Simulation summary

Q: What does PBEsol give for a monoclinic ordered Hf₀.₅Ti₀.₅O₂(1 0 0) slab [C2/m] (10.1 Å thick layer)?
A: The ionization energy is 6.0 eV.

Task: estimate the PBE result for monoclinic ordered SnSe₁.₂₅S₀.₇₅ [Cm].
Answer: average volume per atom 27 Å³/atom

Task: estimate the PBE result for tetragonal LaY₂BiSe₄ [P4/mmm].
Answer: E_form -1.4 eV/atom

Task: estimate the PW91 result for orthorhombic Zn₃TeO₂ [Cmc2₁].
Answer: hole conductivity effective mass (directional harmonic mean) 0.808 m₀

Q: What does r2SCAN give for a neutral Cd vacancy (site 3 of 5) in Cd5HgS6 [P3m1] (36-atom cell)?
A: The calculated largest gap near EF is 1.136 eV and the calculated E_gap (HOMO-LUMO) is 0.000 eV.

Task: estimate the PET-OMat-S (machine-learned potential) result for a neutral Zr vacancy (V_Zr) in orthorhombic ordered Zr₀.₅Ti₀.₅O₂ [Pnc2] (24-atom supercell, elemental reference states).
Answer: E_f 15.9 eV

Task: estimate the PBE result for Ti at the Nb position (Ti_Nb) (site 2 of 2) in tetragonal Nb₃Sb [P4₂/mmc] (-1.6% equibiaxial strain parallel to (001), Ti doping level 16.7%) (remark: doubtful).
Answer: density of states N(E) averaged over approximately EF ± 0.4 eV 0.792 states/eV per atom

Experimentally, AlAs (F-43m) has an ionisation energy of 6 eV.
Q: What does PBE+D4 give for a cubic aluminum arsenide(1 1 0) slab (4.1 Å thick layer)?
A: The ionization energy is 5.6 eV.

Q: What does PBEsol give for an orthorhombic NaAuPb(1 1 0) slab [Fmmm] (7.3 Å thick layer)?
A: The surface formation energy is 0.5 J m⁻².

Task: estimate the MACE-MPA-0 (machine-learned potential) result for Pb2LaPO6 [Fm-3m].
Answer: highest Γ-point phonon frequency of the simulation cell 728.6 1/cm

Q: What does vdW-DF-cx give for a hexagonal AgCuAl₂O₄(11-20) slab [P-6m2] (7.3 Å thick layer)?
A: The surface formation energy is 1.8 J m⁻².

Task: estimate the PET-OMat-S (machine-learned potential) result for a δ-dinickel silicide(1 0 0) slab (7.4 Å thick layer).
Answer: surface formation energy 1.8 J m⁻²

Task: estimate the MACE-MPA-0 (machine-learned potential) result for triclinic Ga₄Al₄Si₃GeO₂₀ [P1].
Answer: E_form -2.6 eV/atom

Q: What does PBEsol give for Cl substituting for O in calcite LuBO3 [R-3c] (16.7% Cl)?
A: The calculated largest gap near EF is 2.618 eV and the calculated E_gap (HOMO-LUMO) is 0.437 eV.

Task: estimate the rev-vdW-DF2 result for In at the Nb position (In_Nb) in trigonal NbWSe₃Te [P3m1] (on 1 of 4 sublattice sites) (remark: doubtful: the average over energy may be far from the value at the Fermi level itself, and can even change the other way).
Answer: density of states N(E) averaged over approximately EF ± 0.4 eV 0.343 states/eV per atom

Q: What does PBEsol give for a two-dimensional (2D) nanosheet of ZrVS₄?
A: The E_vac − EF is 5.8 eV.

Task: estimate the RPBE result for orthorhombic ordered AlP₀.₂₅As₀.₇₅ [Pmm2].
Answer: average volume per atom 23 Å³/atom

Q: What does GFN1-xTB (tight binding) give for monoclinic GaAl₅As₂P₄ [Cm]?
A: The mixing energy relative to GaAl₅As₆ and GaAl₅P₆ in the C2/m structure is -35.98 meV/atom.

Q: What does PBE give for rhombohedral YGaO₃ [R3c]?
A: The E_form is -2.6 eV/atom.

Q: What does r2SCAN+rVV10 give for the (0001) surface of Ni3S2 [R32] (9.3 Å film) (remark: doubtful: it includes the strain energy of another functional's geometry)?
A: The surface formation energy is 1.7 J m⁻².

Q: What does PBEsol give for a rhombohedral TiTaC₂(11-20) slab [R-3m] (4.6 Å thick layer)?
A: The surface formation energy is 4.0 J m⁻².

Task: estimate the PBEsol result for the (11-20) surface of BeSiP2 [R3m] (7.2 Å film).
Answer: ionization energy 5.5 eV

Q: What does PBE give for PbGe [F-43m]?
A: The density of states N(E) averaged over approximately EF ± 0.2 eV is 0.201 states/eV per atom and the average Fermi velocity is 7.884 10⁵ m/s.

As measured, undoped Ga2PAs (alloy, F-43m) has a band gap of 2.0 eV (300 K).
Task: estimate the r2SCAN+rVV10 result for a neutral Cu interstitial in Ga2PAs [Cm] (under -0.75% of biaxial strain in the (11-20) plane ({110} on the underlying cubic axes), 36-atom cell).
Answer: calculated largest gap near EF 1.010 eV and calculated E_gap (HOMO-LUMO) 0.000 eV